First-principles data

| formula | space group | system | method | remark | result | measured |
|---|---|---|---|---|---|---|
| TaMoSe4 | P-6m2 | +1.2% uniaxial strain along [1-100] | PBE+D3(BJ) | - | mean transverse strain -0.225 % | - |
| PbO | - | 2D sheet, uniaxial ε = +1% along the shortest lattice translation | rev-vdW-DF2 | - | lowest optical phonon at the zone centre (negative if imaginary) 35.21 cm⁻¹ | - |
| SbTaC2 | P3m1, No. 156 | - | PBE+D3(BJ) | - | density 8.017 g/cm³; mean distance to the nearest neighbour 2.107 Å; lattice constant a 3.417 Å; lattice constant c 20.08 Å; mean distance from the Sb site to its first shell of neighbours 2.182 Å | - |
| ordered GeS0.5Se1.5 | - | 2D sheet, with the lattice vectors of Sn2SSe3 | GGA-PBE | - | ionization potential 6.2 eV | - |
| Cs2TaPAs | Immm | - | GGA-PBE | doubtful | density of states within about 0.2 eV of the Fermi level 1.144 states/eV per atom | - |
| Ca2Cr2O5 | Pbam | -2% biaxial strain in the (001) plane | GGA-PBEsol | not the ground state | volume 11 Å³ per atom | - |
| Mg2RbCsCl6 | P-6m2, No. 187 | - | GGA-PBE | - | lattice constant a 7.337 Å; lattice constant c 6.241 Å; density 2.738 g/cm³; mean distance to the nearest neighbour 2.746 Å; shortest distance from Cl to its first shell of neighbours 2.514 Å; longest distance from Cl to its first shell of neighbours 2.517 Å | - |
| NbTaCN | Pmm2, No. 25 | under uniaxial strain of -1% in the [010] direction | GGA-PBE | - | density of states within about 0.2 eV of the Fermi level 0.519 states/eV per atom; energy relative to the unstrained cell 2.813 meV/atom; uniaxial stress, positive in tension -7.856 GPa | - |
| hcp La | P63/mmc | -1.2% uniaxial strain along [11-20] | GGA-PBEsol | - | volume 34 Å³ per atom | unstrained La (Fm-3m): volume 37.13 Å³/atom (diffraction) |
| Hf3Ge3N8 | R3, No. 146 | - | PET-MAD-S 1.6 (machine-learned potential) | - | bulk modulus 157 GPa | - |
| Hf2GeSiO8 | I-4, No. 82 | - | MACE-MPA-0 (machine-learned potential) | without LO-TO splitting | highest zone-center phonon frequency 805 cm⁻¹ | - |
| ordered Si0.25Ge0.75O2 | Immm, No. 71 | (001) biaxial strain, ε = -1% | GGA-PBE | - | volume 9 Å³ per atom | - |
| PdCeMg | P-62m, No. 189 | - | PET-OMat-S (machine-learned potential) | - | formation energy -0.6 eV per atom | - |
| ScY | R-3m | - | r²SCAN | - | density of states within about 0.2 eV of the Fermi level 1.678 states/eV per atom; mean Fermi velocity 2.760 10⁵ m/s | - |
| TiMg2GeO6 | R3, No. 146 | - | BLYP | doubtful: it includes the strain energy of another functional's geometry | formation energy -2.6 eV per atom | - |
| rock-salt GdS | - | - | GGA-PBEsol | - | net magnetic moment 0.0 μB per atom | - |
| TiAl2BaO6 | P4/mmm, No. 123 | - | rSCAN | - | theoretical band gap 0.6 eV | - |
| MoWTa | P3m1, No. 156 | - | optB88-vdW | - | formation energy -0.1 eV per atom | - |
| ordered W0.5Mo0.5S2 | P-6m2, No. 187 | biaxially strained by +1.5% in the (0001) plane, cell otherwise fixed | GFN1-xTB (tight binding) | doubtful: it relaxed to a cell whose proportions differ from the given one's by over 8% | hole mass (harmonic mean over directions) 0.700 m_e; energy relative to the unstrained cell 5.140 meV/atom; mean in-plane stress, positive in tension 3.087 GPa | - |
| rock-salt YSe | - | - | GGA-PBEsol | - | density of states within about 0.2 eV of the Fermi level 0.492 states/eV per atom; mean Fermi velocity 8.540 10⁵ m/s; shear modulus (Hill average) 35.01 GPa; Young's modulus (Hill average) 92.76 GPa; elastic constant C11 220.4 GPa; elastic constant C12 22.14 GPa | - |
| MnTiSr2O6 | P4/mmm, No. 123 | under uniaxial strain of +2% in the [100] direction | LDA | not the ground state | net magnetic moment 0.3 μB per atom | - |
| Ti2CN | R-3m, No. 166 | biaxially strained by +2.25% in the (0001) plane, cell otherwise fixed | GGA-PBEsol | - | density of states within about 0.2 eV of the Fermi level 0.322 states/eV per atom; mean Fermi velocity 6.058 10⁵ m/s | - |
| ZrHfPb2O6 | R3m, No. 160 | under uniaxial strain of +1% in the [11-20] direction | GGA-PBEsol | doubtful | hole mass (harmonic mean over directions) 0.826 m_e | - |
| CoTi | Pm-3m, No. 221 | at a pressure of 8 GPa | GGA-PBEsol | doubtful | net magnetic moment 0.3 μB per atom | - |
| zinc-blende Si0.5Ge0.5 | F-43m, No. 216 | at a pressure of 2 GPa | r²SCAN | - | theoretical smallest direct gap 2.388 eV | - |
| Ru2LaNaO6 | P4/mmm, No. 123 | - | LDA | doubtful: it includes the strain energy of another functional's geometry | formation energy -2.0 eV per atom | - |
| WTi | Cmmm, No. 65 | under uniaxial strain of +1.2% in the [001] direction | GGA-PBE | without LO-TO splitting | highest zone-center phonon frequency 228 cm⁻¹ | - |
| SnZrSe4 | Imma, No. 74 | - | MACE-MPA-0 (machine-learned potential) | - | volume 28 Å³ per atom | - |
| Al4P3N | P-43m, No. 215 | - | LDA | without LO-TO splitting | highest zone-center phonon frequency 531 cm⁻¹ | - |
| Ca4KAsO3 | P-6m2, No. 187 | (10-10) biaxial strain, ε = -1% | HSE06@PBE | - | theoretical band gap 2.0 eV | - |
| WSTe | P-6m2 | P3m1 order with 30% unlike pairs | PBE+D3(BJ) | - | volume 21 Å³ per atom | - |
| NaLiTa2O6 | R3 | - | HSE06@PBE | - | theoretical band gap 5.2 eV | - |